Simulation summary

HSE06 predicts that the (110) surface plane of InCuCoNb (F-43m, no. 216) (6.5 Å thick) has a calculated bandgap energy of 0.00 eV.
HSE06 predicts that the (010) surface plane of Zr2N2O (C2/m, no. 12) (8.5 Å thick) has a calculated bandgap energy of 2.53 eV.
HSE06 predicts that a thin (100)-oriented layer of CdK2SiTe4 (approximately 13 Å thick, indexed in the ordered unit cell, with Se on the outermost Te sites) has a calculated bandgap energy of 2.37 eV.
HSE06 gives fluorite-type NiSi2 a calculated bandgap energy of 0.00 eV.
B3PW91 predicts that CdPb2O2Br2 (C2/m, no. 12) has a calculated bandgap energy of 3.50 eV.
GLLB-SC predicts that the (100) surface of BZrN2Cl (I-4m2) (5.9 Å film) has a calculated bandgap energy of 3.74 eV.
LDA gives CuPdAgTa (P4/nmm, no. 129) a calculated bandgap energy of 0.00 eV.
r2SCAN gives the (11-20) surface plane of NiPt2Ge4 (R-3m, no. 166) (3.9 Å thick) a calculated bandgap energy of 0.00 eV.
MS2 predicts that Au2Mg2Ba2Si3Ge (C2, no. 5) has a calculated bandgap energy of 0.00 eV.
CAM-B3LYP predicts that BiMg4Rb4As3 (I4mm, no. 107) has a calculated bandgap energy of 3.84 eV.
HSE06 predicts that the (100) surface plane of InCaAs (P4/nmm, no. 129) (12.5 Å thick) has a calculated bandgap energy of 0.00 eV.
SG4 predicts that the (010) surface plane of YBa2S3 (C2/m, no. 12) (18.9 Å thick) has a calculated bandgap energy of 0.00 eV.
HISS predicts that the (110) surface plane of Bi5Ga2Ba5 (C2/m, no. 12) (4.5 Å thick) has a calculated bandgap energy of 0.00 eV.
HSE06 gives the (010) surface plane of Cd2Rb2OSe2 (C2/m, no. 12) (6.4 Å thick) a calculated bandgap energy of 2.40 eV.
HSE06+D3 gives a 2D slab of TaNaBr6 (C2/m, no. 12) (2 monolayers) a calculated bandgap energy of 3.01 eV.
vdW-DF2 predicts that a thin (100)-oriented layer of Zn3AuCa (~8 Å thick, outermost Au replaced by Pt) has a calculated bandgap energy of 0.00 eV.
PBEsol gives a thin (010)-oriented layer of TaTiO4 (approximately 11 Å thick, indexed in the ordered unit cell, with S on the outermost O sites) a calculated bandgap energy of 0.00 eV.
HSE06 gives Mg2SiO4 (Fddd, no. 70) a calculated bandgap energy of 6.02 eV. Experiment gives Mg2SiO4 (Pnma) an optical gap of 8.4 eV (optical absorption and reflectivity).
LDA gives NaCl-type LaN a calculated bandgap energy of 0.00 eV.
LDA gives the (110) surface plane of Al5CoIr4 (P4/mmm, no. 123) (8.4 Å thick) a calculated bandgap energy of 0.00 eV.
HSE06 predicts that the (11-20) surface plane of Ni3Pd (R-3m, no. 166) (7.7 Å thick) has a calculated bandgap energy of 0.00 eV.
HSE06@PBE gives beta-InSe a calculated bandgap energy of 1.07 eV. Experimentally, InSe (P63/mmc) has a band gap of 1.34 eV (12 K, photoluminescence).
r2SCAN gives Ta4V4Fe3Co (P4/nbm) a calculated bandgap energy of 0.00 eV.
r2SCAN gives PbBrI (P-62m, no. 189) a calculated bandgap energy of 2.12 eV.
MS-B86bl predicts that the (010) surface plane of Ni2CoTe2 (Ibam, no. 72) (10.4 Å thick) has a calculated bandgap energy of 0.00 eV.
r2SCAN+SOC predicts that the (010) surface of Y5CS5 (C2/m) (8.1 Å film) has a calculated bandgap energy of 0.00 eV.
r2SCAN+SOC gives Nb4TiC4 (I4/m, no. 87) a calculated bandgap energy of 0.00 eV.
evGW0@r2SCAN gives SnMg2Ge2O8 (C2/m, no. 12) a calculated bandgap energy of 5.57 eV.
HSE06 predicts that GaMn8Ge3 (Amm2, no. 38) has a calculated bandgap energy of 0.00 eV.
PBEsol gives the (110) surface plane of HfTiCN (P4/mmm, no. 123) (6.6 Å thick) a calculated bandgap energy of 0.00 eV.
r2SCAN+rVV10 gives the (001) surface plane of AgBa2O4 (I4/mmm, no. 139) (6.4 Å thick) a calculated bandgap energy of 0.00 eV.
r2SCAN+rVV10 predicts that PtNbS3Te (Pm, no. 6) has a calculated bandgap energy of 0.00 eV.